Computed values

TlBi2 (P6/mmm) by LDA → bulk modulus 51 GPa
α-Fe by GGA-PBEsol → bulk modulus 226 GPa; vs lab value: bulk modulus 168.3 GPa (bcc)
Ga4P3As (Cm, #8) by GFN1-xTB (tight binding) → bulk modulus 66 GPa
ZrMoN2 (P3m1) by PET-OMAD-S (machine-learned potential) → bulk modulus 281 GPa
Mo2Pt2Cu (I4mm) by SevenNet-0 (machine-learned potential) → bulk modulus 217 GPa
NaYF4 (R-3m, #166) by GGA-PBE → bulk modulus 50 GPa
Mg2Mn3AlTe8 (R-3m, #166) by SevenNet-0 (machine-learned potential) → bulk modulus 35 GPa
Rh (Fm-3m) by LDA → bulk modulus 318 GPa; vs lab value: bulk modulus 269 GPa
HfSi4C5 (I-4, #82) by GGA-PBEsol → bulk modulus 203 GPa
Rb2PbO2 (P2_12_12_1, #19) by MACE-MPA-0 (machine-learned potential) → bulk modulus 14 GPa
Sn2GeSi5 (Cm, #8) by GGA-PBE → bulk modulus 66 GPa
antiperovskite Sr3PbO (Pm-3m) by PBE+D3(BJ) → bulk modulus 43 GPa
YTiFe2Co2 (Imm2, #44) by MACE-MPA-0 (machine-learned potential) → bulk modulus 124 GPa
GaScCl6 (R3, #146) by PET-OMat-S+D3(BJ) (machine-learned potential) → bulk modulus 17 GPa
B2 ZnCu by PET-OMat-S (machine-learned potential) → bulk modulus 115 GPa; vs lab value: bulk modulus 116.2 GPa (298 K, adiabatic)
γ-CuI (F-43m) by PET-OMat-S (machine-learned potential) → bulk modulus 41 GPa; vs lab value: bulk modulus 36.6 GPa (powder, high-pressure neutron diffraction)